First-principles data

Crystal  Symmetry  Case  Functional  Remark  Result  experiment
Cd2MgF6  P-31m, no. 162  -  HSE  -  calculated band gap 5.8 eV  -
SnMgLi2Te4  I-4, no. 82  -  BEEF-vdW  -  energy of formation -0.7 eV/atom  -
BaSr2Sc2O6  I4/mmm  -  DFT-LDA  -  mean electron mass 1.06 m_e  -
Bi2Si2O7  C2/m  +0.5% biaxial strain in the (001) plane  DD-r2SCANH  -  calculated smallest direct gap 4.314 eV  -
Pt2Sn3Se10  P-3m1, no. 164  +2% biaxial strain in the (0001) plane  rev-vdW-DF2  -  density of states within about 0.4 eV of the Fermi level 0.225 states/eV per atom; energy relative to the unstrained cell 7.171 meV/atom; mean in-plane stress, positive in tension 2.360 GPa  -
Be4RbAs2P  C2/m, no. 12  -  r²SCAN  -  calculated smallest direct gap 1.182 eV  -
GaMoF6  Fm-3m, no. 225  -  TASK  -  net moment 0.4 μB/atom  -
ScRu2As2  I4/mmm  on the lattice of ScRu2P2  r²SCAN  -  density of states within about 0.2 eV of the Fermi level 0.370 states/eV per atom  -
Ta4MoRuC2N4  Cm  +0.5% biaxial strain in the (001) plane  MACE-MPA-0 (machine-learned potential)  doubtful: it relaxed to a cell whose proportions differ from the given one's by over 8%  energy relative to the unstrained cell 0.381 meV/atom; mean in-plane stress, positive in tension 1.030 GPa  -
1T-TiTe2  P-3m1  +0.5% uniaxial strain along [11-20]  r2SCAN+D3(BJ)  -  volume 27 Å³/atom  unstrained TiTe2 (P-3m1): volume = 26.76 Å³/atom (diffraction)
Hg5PbSe6  C2/m, no. 12  -  r²SCAN  without LO-TO splitting  top optical phonon 190 cm-1  -
CrTiMo2N4  Imma, no. 74  -  SevenNet-l3i5 (machine-learned potential)  -  energy of formation -0.6 eV/atom  -